Simulation summary

Task: estimate the r2SCAN meta-GGA result for InIr4Y (F-43m, no. 216).
Answer: reflectance (450 nm) 58 %, reflectance (550 nm) 72 %, reflectance (633 nm) 71 % and reflectance (650 nm) 69 %

Task: estimate the r2SCAN meta-GGA result for monoclinic potassium ferricyanide.
Answer: elastic constant (C11) 22.8 GPa, elastic constant (C12) 15.8 GPa, elastic constant (C13) 12.5 GPa, elastic constant (C22) 28.9 GPa, elastic constant (C23) 14.3 GPa and elastic constant (C33) 36.1 GPa

Q: What does r2SCAN meta-GGA give for MnNaSb (P4/nmm, no. 129)?
A: The mean Bader basin volume (Na) is 10.5 Å³, the mean Bader basin volume (Mn) is 16.4 Å³ and the mean Bader basin volume (Sb) is 47.2 Å³.

Q: What does r²SCAN+rVV10 give for Hf2NaTe4 (P2/m, no. 10)?
A: The electrons per atom (filled shells, Hf 5d) is 2.9, the electrons per atom (filled shells, Te 5s) is 1.8, the band centre from the Fermi level (filled shells, Te 5s) is -11.86 eV, the electrons per atom (filled shells, Te 5p) is 4.5 and the band centre from the Fermi level (filled shells, Te 5p) is -3.46 eV.

Q: What does r2SCAN meta-GGA give for CrTa8 (I4/mmm, no. 139)?
A: The volume is 17.5 Å³/atom.

Q: What does r²SCAN with spin–orbit coupling give for CrHf2Si2 (C2/m, no. 12)?
A: The orbital moments (spins along [0.88 0 1], Cr) is -0.036 μB and the orbital moments (spins along b, Cr) is -0.041 μB.

Q: What does r2SCAN meta-GGA give for Fe2MgB6 (Immm, no. 71)?
A: The net magnetic moment is 0.00 μB/atom.

Task: estimate the r2SCAN meta-GGA result for Rh2HfY (P4/mmm, no. 123).
Answer: shear modulus 40.1 GPa, Young's modulus 110 GPa, Poisson ratio 0.38, density 10.6 g/cm³, hydrostatic bulk modulus 150 GPa and universal anisotropy index 0.59

Q: What does r²SCAN+rVV10 give for C12H13B2N (P-1, no. 2)?
A: The energy above hull is 246 meV/atom, the cohesive energy is 5.02 eV/atom and the density is 1.27 g/cm³.

Task: estimate the r2SCAN meta-GGA result for Nb3AlB4 (Pmmm).
Answer: plasma frequency 4.53 eV, rms Fermi velocity 4.07 ×10⁵ m/s, resistivity times mean free path 11.2 ×10⁻¹⁶ Ω m², lowest plasma frequency 2.93 eV, highest plasma frequency 5.17 eV and resistivity times mean free path along best axis 8.42 ×10⁻¹⁶ Ω m²

Task: estimate the r²SCAN+rVV10 result for C16H11Cl2NOS (P-1, no. 2).
Answer: field gradient Vzz (O) -14.5 ×10²¹ V/m², field gradient's asymmetry (O) 0.35, quadrupole coupling size (O) 8.96 MHz, highest NQR line (O) 2.63 MHz, field gradient Vzz (N) -6.74 ×10²¹ V/m² and field gradient's asymmetry (N) 0.53

Experimentally, YNbO4 (C2/c) has an optical gap of 4.4 eV (at an unstated temperature, from Tauc plots of transmittance, on a single crystal).
Q: What does r2SCAN meta-GGA give for YNbO4 (C2/m)?
A: The computed band gap is 3.84 eV.